Computed values

B3LYP run on LiBiV2O7 (C2, #5) finished: computed smallest direct gap = 3.980 eV
PBE run on Ba2ZrSnO6 (P4/mmm, #123) finished: computed smallest direct gap = 3.674 eV; vs measured: BaZr0.5Sn0.5O3 (alloy, Pm-3m): band gap 4.2 eV (UV-vis diffuse reflectance at room temperature)
HSEsol run on silicon (Si) finished: computed smallest direct gap = 3.309 eV; vs measured: smallest direct gap 3.48 eV
GFN1-xTB (tight binding) run on AlB3N4 (Pmm2) (remark: doubtful: it relaxed to a cell whose proportions differ from the given one's by over 8%) finished: computed smallest direct gap = 1.505 eV
PBE run on InGaP2 (P3m1), +3% biaxial strain in the (0001) plane finished: computed smallest direct gap = 0.388 eV; vs measured: unstrained Ga0.5In0.5P (alloy, F-43m): band gap 1.9 eV (298 K, direct, random alloy (disordered Ga/In))
LDA run on Ge2InTaO6 (P4/mmm, #123) finished: computed smallest direct gap = 1.550 eV
AM05 run on MgS (Fm-3m), on the lattice of MgSe finished: computed smallest direct gap = 2.609 eV
revTPSS run on ScInN2 (C2/m, #12) finished: computed smallest direct gap = 1.414 eV
WC run on SrPbTi2O6 (P4/mmm, #123) finished: computed smallest direct gap = 2.022 eV
HSE06@PBE run on AgReS4 (I41/amd, #141) finished: computed smallest direct gap = 2.033 eV
HSE06@PBE run on Cd2ZnS3 (I-4m2, #119) finished: computed smallest direct gap = 2.155 eV
r²SCAN0 run on In2AlN3 (C2/m, #12) finished: computed smallest direct gap = 3.441 eV
HSE06@PBE run on InAlO3 (R3c, #161), +0.5% biaxial strain in the (10-10) plane finished: computed smallest direct gap = 3.772 eV
r²SCAN+D3(BJ) run on InGa3Se4 (P3m1) finished: computed smallest direct gap = 1.055 eV
r2SCAN run on GeSi2 (Imm2), at 0.5 GPa finished: computed smallest direct gap = 1.272 eV
HSE06@PBE run on WMo2S6, sheet, +0.8% biaxial strain in its plane finished: computed smallest direct gap = 2.327 eV
HSE03 run on ZrSnSSe3, sheet, +3.6% uniaxial strain along a shortest lattice vector (remark: doubtful: the gap is so narrow that the bands may be crossed or inverted) finished: computed smallest direct gap = 0.607 eV
LDA run on magnesium orthosilicate (Mg2SiO4) (P-3m1, #164), -1% uniaxial strain along [0001] finished: computed smallest direct gap = 4.959 eV; vs measured: unstrained Mg2SiO4 (forsterite, Pnma): band gap 8.7 eV (300 K, normal-incidence specular reflectance)
PBEsol run on hafnium disulfide (HfS2), sheet, +1.5% biaxial strain in its plane finished: computed smallest direct gap = 1.993 eV
HSE06@PBE run on Na3NbO8 (I-42m, #121), -1% biaxial strain in the (001) plane finished: computed smallest direct gap = 5.150 eV
AM05 run on boron subphosphide (B6P) (R-3m, #166) finished: computed smallest direct gap = 2.433 eV
HSE06@PBE run on gallium antimonide (GaSb), -2.4% uniaxial strain along [001], other dimensions held (remark: doubtful: the step to a band edge, which was taken from another method's bands, may not hold here) finished: computed smallest direct gap = 1.069 eV; vs measured: unstrained GaSb (zinc blende, F-43m): band gap 0.73 eV (300 K, direct)
GW (G₀W₀@LDA) run on cubic zirconia (Fm-3m, #225), at 7.5 GPa finished: computed smallest direct gap = 5.356 eV; vs measured: ZrO2 (monoclinic, P21/c) at ambient pressure: smallest direct gap 5.3 eV (electron energy loss spectroscopy)
PBE0@PBE run on CdZn3O4 (Cm, #8), +3.6% biaxial strain in the (001) plane, other dimensions held finished: computed smallest direct gap = 2.540 eV; vs measured: CdZn3O4 (alloy, P63mc): band gap 2.46 eV (film, near-band-edge luminescence)
HSE06 run on gamma-germanium nitride, +2% uniaxial strain along [110] finished: computed smallest direct gap = 2.899 eV
PBE0@PBE run on BaPbZr2O6 (P4/mmm, #123), -4.5% uniaxial strain along [110] finished: computed smallest direct gap = 5.511 eV
PBE0@PBE run on Mg2ZnO3 (P-3m1) finished: computed smallest direct gap = 5.612 eV
HSE06@PBE run on InGaAlN3 (P3m1, #156), at 1.5 GPa finished: computed smallest direct gap = 1.911 eV
HSE06@PBE run on Cs2LiBiCl6 (Fm-3m, #225) finished: computed smallest direct gap = 4.962 eV
r2SCAN run on Rb3K3Au2O2 (P-4m2, #115), +2.4% uniaxial strain along [110] finished: computed smallest direct gap = 0.435 eV
r2SCAN run on CaMgZnN2 (P2/c) finished: computed smallest direct gap = 1.638 eV; vs measured: CaMgZnN2 (alloy, P-3m1): band gap 2.45 eV (300 K, band-to-band photoluminescence peak)
HSE06 run on GeSiN2O (Cm, #8), -2.25% biaxial strain in the (100) plane finished: computed smallest direct gap = 5.997 eV